Crystal  Symmetry  System  lab value  Method  Remark  Result
CsHoZnTe3  Cmcm  -  volume 35.31 Å³/atom (153 K, diffraction)  B3LYP  -  volume 39.4 Å³/atom
hexagonal B2Ta  -  -  a = 3.088 Å (AlB2 type, X-ray diffraction)  LAK  -  lattice constant a 3.096 Å; lattice constant c 3.350 Å
Cr5Ge3  #140  -  -  r²SCAN+D4  in its own antiferromagnetic order  magnetic moment 0.00 μB/atom
L21 Co2MnSn  -  -  formation enthalpy -62.41 kJ/mol (powder, 298 K, high-temperature direct synthesis calorimetry)  AM05  -  formation energy -0.11 eV/atom
trigonal Te  -  -  band gap 0.33 eV (0 K)  HSE06+D3  -  calculated band gap 0.42 eV
diopside (CaMgO6Si2)  -  -  formation enthalpy -3202 kJ/mol (clinodiopside, 298 K, calorimetry)  rVV10  -  formation energy -3.09 eV/atom
MoO7TeZn2  #4  structure relaxed at the r²SCAN level  -  an optimally tuned hybrid with spin-orbit coupling  -  calculated band gap 5.61 eV
marcasite FeTe2  -  structure relaxed at the r²SCAN level  band gap 0.35 eV (electrical transport)  CAM-B3LYP  -  calculated band gap 3.57 eV
CrGe2LiO6  #14  -  -  RPBE  -  elastic constant C33 141 GPa; elastic constant C44 54.3 GPa; elastic constant C66 61.7 GPa
Co2O4Zn  #227  -  -  DFT-HSE06  the highest polar mode's  TO phonon at Γ 688 cm⁻¹
CdEr2S4 spinel  -  structure relaxed at the r²SCAN level  optical gap 1.8 eV (spinel, approximate, optical absorption)  CAM-B3LYP  4f levels left out  calculated least direct gap 4.82 eV
rocksalt PYb  -  -  volume 21.39 Å³/atom (diffraction)  LAK  -  volume 22.6 Å³/atom
CdSb  Pbca  on the r2SCAN+rVV10 structure  band gap 0.48 eV (orthorhombic)  LAK  -  calculated band gap 0.49 eV
PrPt  Pnma  -  -  r²SCAN0  -  lattice constant a 7.359 Å; lattice constant b 4.673 Å; lattice constant c 5.708 Å
thenardite (Na2O4S)  #70  -  -  DFT-r2SCAN  -  electronic permittivity 2.18
Br2Zn  #142  -  -  B3LYP  it relaxed far from the starting structure  calculated band gap 5.00 eV
filled skutterudite CeFe4P12  #204  -  -  LAK  -  volume 14.1 Å³/atom
BiMn2O5  #55  -  -  vdW-DF2  -  formation energy -1.89 eV/atom
1T-S2Zr  #164  structure from r2SCAN with the rVV10 vdW correction  band gap 1.7 eV (1T)  B3LYP  it relaxed far from the starting structure  calculated band gap 2.09 eV
thenardite-type Cd2O4Si  -  -  bulk modulus 119.5 GPa (thenardite structure, high-pressure structure refinement)  rVV10, Reuss's bound, as under hydrostatic pressure  -  bulk modulus 112 GPa
rhombohedral IKO3  -  -  -  HSE06+D3  -  electronic permittivity 3.37
bixbyite-type S3Tm2  -  -  volume 24.35 Å³/atom (diffraction)  RPBE  -  volume 25.5 Å³/atom
C15 HfV2  Fd-3m  -  -  DFT-r2SCAN  -  spin moment of V 1.08 μB
Fe2(SeO3)3  P63/m  -  Fe2(SeO3)3 (phase not stated): formation enthalpy -1706.2 kJ/mol (298 K)  DFT-r2SCAN  -  formation energy -1.10 eV/atom